YNbSe4 in #15, +2.25% biaxial strain in the (100) plane, other dimensions held / r2SCAN meta-GGA / nearest-neighbor distance averaged over all atoms 2.594 angstrom / shortest Se nearest-neighbour distance 2.454 angstrom / first-shell Se bond distance (max.) 3.042 angstrom
PdPtTi2 in #6, on the lattice of NiPdTi2 / DFT (PBEsol) / nearest-neighbor distance averaged over all atoms 2.606 angstrom / mean Pt-site bond distance (CN = 12) 2.715 angstrom
PbHgSSe in #166 / PET-MAD-S 1.6 (machine-learned potential) / enthalpy of formation -0.38 eV per atom
Cu2HgSnSeTe3 in #8 / r2SCAN meta-GGA / DOS near EF (about ±0.2 eV) 0.061 states/eV per atom
SnO2 (tin dioxide) in #227 / PBEsol+D3(BJ) / calculated band-gap energy 2.02 eV; vs measured: SnO2 (P42/mnm): optical gap = 3.63 eV (powder, diffuse reflectance)
C4H12Al2B12Cl12 in #14 / r2SCAN+D4 / calculated band-gap energy 3.58 eV
Au8Mg3 in #12 / PET-OMat-S (machine-learned potential) / volume per atom 17.8 Å³ per atom
Fe9Ge in #12, +2.4% uniaxial strain along [001], other dimensions held / r2SCAN meta-GGA / DOS near EF (about ±0.2 eV) 0.416 states/eV per atom / spin polarization near the Fermi level -15.71 % / highest spin moment of any atom 2.615 μB
LiAgPb2S3 in Cm / r2SCAN meta-GGA / volume per atom 24.0 Å³ per atom
Cs2PdS2 in #36, -3.6% biaxial strain in the (100) plane, other dimensions held / evGW0@r2SCAN / calculated band-gap energy 2.68 eV
Ni2SSe in P-4m2 / SevenNet-0 (machine-learned potential) / enthalpy of formation -0.39 eV per atom
Lu4CSe3 in #65, on the lattice of Lu4CS3 / r2SCAN meta-GGA / nearest-neighbor distance averaged over all atoms 2.526 angstrom / mean Se-site bond distance (CN = 6) 2.733 angstrom
La2NiIn4Ge2 in #139 / MACE-MPA-0 (machine-learned potential) (remark: without LO-TO splitting) / maximum zone-center phonon frequency (no LO-TO splitting) 178 1/cm
Ni2AgCu2In in #187 / PBEsol+DMFT / largest paramagnetic-state d-shell local moment at long times 0.197 μB / maximum instantaneous local moment of a d shell 0.994 μB / ratio of the quasiparticle effective mass to the band mass 1.575
Li3NbS2Se2 in Cmm2 / DFT (PBEsol) / lowest optical phonon frequency at Γ (imaginary shown as negative) 59.42 1/cm
NaLu2NbO6 in #146, R3 order with 12% unlike pairs / DFT (PBEsol) / volume per atom 13.5 Å³ per atom